Calculated properties

With r2SCAN, we obtain for the chromium plutonium oxide Cr2PuO7 (Cmc21, No. 36) a mean atomic volume of 12 Å³ per atom. With PBE, we obtain for the samarium nickel germanide SmNi2Ge2 (I4/mmm, No. 139) (remark: 4f levels left out) a calculated band-gap energy of 0.0 eV. With PET-OMAD, Reuss's bound at 300 K (on a structure that the potential relaxed and DFT didn't), we obtain for the sodium molybdenum rhodium arsenide Na3MoRh2As3 (P21/m, No. 11) a MLIP-predicted bulk modulus (Reuss average) at room temperature of 39 GPa. With r2SCAN, we obtain for iridium tetrafluoride (Fdd2, No. 43) a mean atomic volume of 13 Å³ per atom. Calculations on the lithium iron palladium nitride LiFe6PdN2 (P42/mmc, No. 131) with r2SCAN yield an E_form of -0.2 eV atom⁻¹. Calculations on the lanthanum ruthenium iodide LaRuI (P-3m1, No. 164) with vdW-DF-cx yield a magnetic moment per atom of 0.0 μ_B/atom. Calculations on GaI2Br (P21/c, No. 14) with r²SCAN+D4 yield a mean atomic volume of 39 Å³ per atom. With r2SCAN, we obtain for Gd3CdN (Pm-3m) an E_form of -0.9 eV atom⁻¹. With r²SCAN+U, we obtain for NiBiAg2LiO5 (C2/m, No. 12) a calculated band-gap energy of 0.3 eV. With r2SCAN, we obtain for V4SiB4 (Immm) a magnetic moment per atom of 0.2 μ_B/atom. Calculations on Rb2Pd3S4 (Fmmm) with r²SCAN+rVV10 yield a mean atomic volume of 24 Å³ per atom. Calculations on the cesium silver chloride CsAgCl3 (I4/mmm, No. 139) with PBE yield an E_form of -1.1 eV atom⁻¹. Calculations on ordered Rb0.25Li0.75Br (Pmn21, No. 31) with r2SCAN yield a mean atomic volume of 30 Å³ per atom. With r2SCAN, we obtain for Th2Ni17-type Co17Y2 (remark: the magnetic order is undecided) a largest site-resolved magnetic moment of 1.93 Bohr magnetons, a magnetization of 1.39 T and a magnitude of the spin polarisation P at the Fermi energy of 67 %. Experimentally, it has a saturation magnetisation of 1.27 T (Th2Ni17 type, 298 K). Calculations on intermetallic Mn2CoGa (P4122, No. 91) with r2SCAN yield a mean atomic volume of 13 Å³ per atom. Calculations on the calcium manganese cobalt boride CaMnCo3B4 (P-1, No. 2) with r2SCAN yield a mean atomic volume of 10 Å³ per atom. With PBE, we obtain for Mg3Bi2 (R32) a mean atomic volume of 30 Å³ per atom. Calculations on the nickel hydride Ni5H (I4/m, No. 87) with r2SCAN yield a density ρ of 8.94 g/cm^3, a decomposition energy ΔE_d (compound minus competing phases) of 40 meV/atom, a cohesive energy of the solid of 4.23 eV atom⁻¹ and an electronic density of states at the Fermi level N(E_F) of 1.29 per eV per atom. Calculations on Cu2SnS3 (Imm2) with r²SCAN+rVV10 yield a density ρ of 4.80 g/cm^3, a decomposition energy ΔE_d (compound minus competing phases) of 21 meV/atom and a cohesive energy of the solid of 3.92 eV atom⁻¹. Experimentally, Cu2SnS3 (cubic, F-43m) has a density of 4.68 g/cm³ (experimental, not X-ray). With r2SCAN, we obtain for lithium iron arsenide (P4/nmm, No. 129) a magnetic moment per atom of 0.0 μ_B/atom. Calculations on UNaO2Br2 (Amm2, No. 38) with r²SCAN+U yield an E_form of -2.5 eV atom⁻¹. With HSE06, we obtain for AuCs6SbTe (P212121, No. 19) a calculated band-gap energy of 0.9 eV. With BEEF-vdW against the same mixture, we obtain for the titanium beryllium boride Ti5Be2B4 (Imm2, No. 44) (compare: mixture) a reaction energy for formation from competing phases with the BEEF-vdW functional of 34 meV/atom. With HSEsol, we obtain for the potassium copper sulfide KCu3S2 (P-3m1, No. 164) a calculated minimum vertical gap between the valence and conduction bands of 2.63 eV, a density ρ of 3.47 g/cm^3 and a decomposition energy ΔE_d (compound minus competing phases) of -18 meV/atom. Measurements on KCu3S2 (CsAg3S2 type, C2/m) find a density of 4.46 g/cm³ (X-ray density, X-ray diffraction). Measurements on KCu3S2 (C2/m) find a band gap of 1.46 eV (powder, UV-vis absorption). With r2SCAN, we obtain for NpPd2Ge2 (I4/mmm) (no spin) a mean atomic volume of 18 Å³ per atom. With r2SCAN, we obtain for intermetallic Mn6Fe3InGa2 (Imm2, No. 44) an E_form of -0.1 eV atom⁻¹. Calculations on ordered ZnSiAs0.5P1.5 (C2, No. 5) with r²SCANh yield an E_form of -0.4 eV atom⁻¹. Calculations on AlNi2SbO6 (R3, No. 146) with r²SCAN+U yield an E_form of -1.9 eV atom⁻¹. With r2SCAN, we obtain for MnZn2As2 (P-3m1) a modulus of rigidity of 33 GPa and an elastic modulus of 85 GPa. With PBE, we obtain for the scandium tantalum carbide Sc2Ta3C5 (C2/m, No. 12) a mean atomic volume of 12 Å³ per atom. Calculations on intermetallic Mg2Ga5 (I4/mmm, No. 139) with PBE yield an E_form of -0.1 eV atom⁻¹. As measured, Mg2Ga5 (I4/mmm) has a formation enthalpy of -69.3 kJ/mol, or -0.1026 eV/atom (referred to solid Mg and solid Ga). Calculations on α-platinum dioxide (P-3m1, No. 164) with vdW-DF3-opt2 yield a calculated minimum vertical gap between the valence and conduction bands of 1.89 eV.